Computed values

Ba₂Na₂CS (P-6m2)
functional: PET-MAD-S 1.6 (machine-learned potential)
volume: 25.2 Å³ per atom

GaSc₃N₄ (P4/mmm)
functional: DFT (PBE)
computed band gap: 0.26 eV

GeZrO₃ (Pm-3m)
functional: DFT (PBE)
shear modulus (Hill average): 67.85 GPa
Young's modulus (Hill average): 178.2 GPa
elastic constant C11: 310.4 GPa
elastic constant C12: 82.90 GPa
elastic constant C44: 47.36 GPa

NiMo (Pm-3m)
functional: DFT (PBE)
formation energy: 0.29 eV per atom

Ba2SrSi6N2O12 (P3), at 12 GPa
functional: DFT (r2SCAN)
volume: 11.9 Å³ per atom

BaSrHf₂O₆ (R3m)
functional: hybrid DFT (HSE06)
computed band gap: 5.23 eV

HfCo2 (Fd-3m)
functional: optB88-vdW
remark: doubtful
volume: 13.3 Å³ per atom
experiment: volume 13.68 Å³/atom (diffraction)

fluorite-type SrF₂, +1% (110) biaxial strain
functional: WC
energy relative to the unstrained cell: 1.289 meV/atom
mean in-plane stress, positive in tension: 1.305 GPa

Li₂LaGa (Fm-3m)
functional: MACE-MPA-0 (machine-learned potential)
remark: without LO-TO splitting
highest zone-center phonon frequency: 303 cm⁻¹

Ga₃AlAs₂P₂ (Cm)
functional: DFT (PBEsol)
hole mass (harmonic mean over directions): 0.174 m_e

ScInN₂ (R-3m), ε_[0001] = +0.75%, uniaxial
functional: PET-MAD-S 1.6 (machine-learned potential)
volume: 12.0 Å³ per atom

Al₂AsSb (R3m)
functional: DFT (PBEsol)
volume: 26.0 Å³ per atom

ZrMoWTiO8 (Pm)
functional: DFT (PBEsol)
remark: doubtful
largest spin moment on one atom: 1.061 μB

WMoSe₃Te (P3m1)
functional: PET-OMat-S+D3(BJ) (machine-learned potential)
remark: without LO-TO splitting
highest zone-center phonon frequency: 341 cm⁻¹

zinc-blende SnGe, under 3 GPa
functional: DFT (PBE)
remark: without LO-TO splitting
highest zone-center phonon frequency: 235 cm⁻¹

BAlN2 (P3m1)
functional: DFT (PBEsol)
formation energy: -1.06 eV per atom

TiVO₄ (P-42₁m), ε_[110] = +2%, uniaxial
functional: PET-OMat-S (machine-learned potential)
energy relative to the unstrained cell: 4.684 meV/atom
uniaxial stress, positive in tension: 7.066 GPa

HfTiC₂ (R-3m)
functional: DFT (r2SCAN)
density of states within about 0.2 eV of the Fermi level: 0.127 states/eV per atom

BiSb₃Se₆ (R3m)
functional: DFT (LDA)
volume: 25.9 Å³ per atom

AgCuIn₂Se₂S₂ (P-4), +0.8% (100) biaxial strain
functional: PBEsol0
computed smallest direct gap: 1.571 eV

TaHf₄C₂N₃ (R-3m), +1.6% (0001) biaxial strain
functional: DFT (PBEsol)
density of states within about 0.2 eV of the Fermi level: 0.285 states/eV per atom
energy relative to the unstrained cell: 9.052 meV/atom
mean in-plane stress, positive in tension: 8.078 GPa

InGa3SeS3 (P3m1), -3% uniaxial strain along [0001], other dimensions held
functional: optB88-vdW
computed smallest direct gap: 0.648 eV

α-PbO (P4/nmm), +0.75% (001) biaxial strain
functional: PBE0@PBE
computed band gap: 2.77 eV
experiment: unstrained PbO (tetragonal alpha-PbO, P4/nmm): band gap 1.9 eV (optical measurement)

YSc2In2N5 (P-1)
functional: DFT (PBEsol)
shear modulus (Hill average): 109.6 GPa
Young's modulus (Hill average): 274.8 GPa
highest zone-centre vibration of the computed cell: 604.7 cm⁻¹
energy relative to the C2/m order: 9.975 meV/atom
Poisson's ratio (Hill average): 0.254
longitudinal speed of sound in a polycrystal: 7.190 km/s

NbMoS2Se2 (P3m1), -1.6% biaxial strain in the (0001) plane
functional: PBE+D3(BJ)
volume: 18.7 Å³ per atom

ReRu9 (P-6m2), +1% biaxial strain in the (0001) plane
functional: GFN1-xTB (tight binding)
energy relative to the unstrained cell: 4.081 meV/atom
mean in-plane stress, positive in tension: 4.215 GPa

WMo₃S₈ (Pmm2), +2.4% (010) biaxial strain
functional: PET-OMat-S+D3(BJ) (machine-learned potential)
volume: 18.2 Å³ per atom

MgAl2TiO6 (P4/mmm)
functional: AM05
computed band gap: 0.46 eV

Na₃AuBr₄ (I4/mmm)
functional: PET-OMAD-S (machine-learned potential)
shear modulus (Hill average): 8.71 GPa
Young's modulus (Hill average): 23.33 GPa
elastic constant C11: 40.38 GPa
elastic constant C12: 5.70 GPa
elastic constant C13: 22.48 GPa
elastic constant C33: 46.66 GPa

MgZnSe₂ (R-3m)
functional: PET-OMat-S (machine-learned potential)
volume: 20.2 Å³ per atom

L10 IrNb
functional: TPSS
density of states within about 0.4 eV of the Fermi level: 0.801 states/eV per atom

Sr2SbNbO6 (Pmm2)
functional: PW91
volume: 16.9 Å³ per atom